{"compound": "WSeTe", "space_group": "P6_3mc", "method": "rev-vdW-DF2", "lowest optical phonon at the zone centre (negative if imaginary) [cm⁻¹]": 13.38}
{"compound": "CrMoO6", "system": "isolated sheet, +0.5% in-plane biaxial strain", "method": "r2SCAN meta-GGA", "remark": "doubtful", "electron affinity [eV]": 7.81}
{"compound": "ordered In0.5Al0.5N", "space_group": "Pmn2_1", "system": "at a pressure of 3 GPa", "lab value": "In0.5Al0.5N (alloy, wurtzite, P63mc): optical gap 2.56 eV (film, sputtered on sapphire, degenerate n-type 10^20-10^21 cm-3, Burstein-Moss shifted)", "method": "revPBE", "computed smallest direct gap [eV]": 1.090}
{"compound": "gamma-CuBr", "space_group": "F-43m", "system": "+3% biaxial strain in the (001) plane", "lab value": "unstrained CuBr (F-43m): highest zone-centre phonon 138 cm⁻¹ (single crystal, 80 K, Raman)", "method": "PET-OMAD-S (machine-learned potential)", "remark": "without LO-TO splitting", "highest zone-center phonon [cm⁻¹]": 143}